First-principles data

Crystal  Space group  System  Theory  Result  expt.
calcium plumbate  Pbam  -  DFT-r2SCAN  formation energy from the elements -2.36 eV/atom  -
ScPtGa  Pnma  -  DFT-r2SCAN  width of the spectral range with hyperbolic behavior 0.00 eV; chroma C* 2; CIELAB L* 72; redness (a*) 2; color coordinate b* 0.00; smallest principal plasma frequency ħω_p 3.72 eV  -
KSrGaH6  F-43m  -  r2SCAN+rVV10  magnetization M 0.00 μB per atom  -
indium monosulfide  R3m  start: r²SCAN  GW (G₀W₀@r2SCAN)  theoretical energy gap 1.83 eV  InS (Pnnm): band gap 1.9 eV (single crystal, 300 K, optical measurements)